Calculated properties

## C₆H₁₈N₈O₆S₂ [P1̄], -2.4% (001) biaxial strain
HSE06+D3 results
calculated energy gap: 4.28 eV

## Ti₄TaC₅ [I4/m], at the lattice parameters of Zr₄TaC₅
r²SCAN results
calculated energy gap: 0.00 eV

## C₇H₄BrNS [P2₁], pressurized to 1.5 GPa
rVV10 results
calculated energy gap: 2.14 eV

## SrTe₃ [P4̄2₁m], pressurized to 0.5 GPa
GLLB-SC results
calculated energy gap: 1.27 eV

## Sr2La2ZnW2O12 [R-3m]
GGA-PBEsol results
calculated energy gap: 2.80 eV

## ScGe₂InTe₅ [P3m1], at the lattice parameters of ScGe₂BiTe₅
evGW@r²SCAN results
calculated energy gap: 0.34 eV

## BaCd₂P₂ [P3̄m1], -3% (112̄0) biaxial strain
TPSS results
calculated energy gap: 0.79 eV
measured: unstrained BaCd2P2 (P-3m1): band gap 1.46 eV (powder, photoluminescence)

## InSbSSe₂ [P3m1]
DFT-LDA results
calculated energy gap: 0.15 eV

## CuVO3 [Im-3]
r²SCAN-L results
calculated energy gap: 0.00 eV

## Si₂H₂Cl₄ [P2₁/c]
HSE06+D3(BJ) results
calculated energy gap: 5.78 eV

## NaMnO2 [P-1]
PBE0 results
calculated energy gap: 4.68 eV

## Ca₂CdAsBi [Cmc2₁]
revM06 results
calculated energy gap: 2.17 eV